| crystal | space group | case | lab value | theory | remark | result |
|---|---|---|---|---|---|---|
| Au2SiSe3 | Cmc2_1, orthorhombic | - | - | rVV10 | doubtful: it relaxed to a cell whose proportions differ from the given one's by over 8% | bulk modulus 24 GPa |
| HfFe5 | F-43m, cubic | at 5 GPa | - | PBEsol | without LO-TO splitting | top optical phonon 438 cm-1 |
| Mg2SiO4 | I-42d | - | Mg2SiO4 (forsterite, Pnma): formation enthalpy = -520.4 kcal/mol, or -3.224 eV/atom (298 K) | PBEsol+D3(BJ) | doubtful: it includes the strain energy of another functional's geometry | energy of formation -2.9 eV/atom |
| ZrSi2C3 | Imm2 | +3% uniaxial strain along [010], other dimensions held | - | PET-OMAD-S (machine-learned potential) | - | lowest optical phonon at the zone centre (negative if imaginary) 176.5 cm⁻¹ |
| LuSc3N2O3 | Cm, monoclinic | - | - | PBEsol | - | volume 13 Å³/atom |
| Cd4HgZnTe6 | P3m1, trigonal | - | - | MACE-MPA-0 (machine-learned potential) | - | bulk modulus 35 GPa |
| zincblende cadmium sulfide | F-43m, cubic | -0.75% uniaxial strain along [111] | unstrained CdS (F-43m): volume = 24.81 Å³/atom (diffraction) | PET-OMAD-S (machine-learned potential) | - | volume 25 Å³/atom |
| HfTi3O8 | C222, orthorhombic | - | - | PBEsol | without LO-TO splitting | top optical phonon 828 cm-1 |
| PbGe3 | I-42d, tetragonal | - | - | HSE06 | - | calculated band gap 0.0 eV |
| Mg2Zn5Se7 | R3m | - | - | PBEsol | without LO-TO splitting | top optical phonon 328 cm-1 |
| MgCdZn3Se5 | R3m, rhombohedral | - | - | HSE06 | - | calculated smallest direct gap 2.035 eV |
| GePb2Si2C4Sn | P1, triclinic | - | - | PBEsol | - | energy of formation 0.7 eV/atom |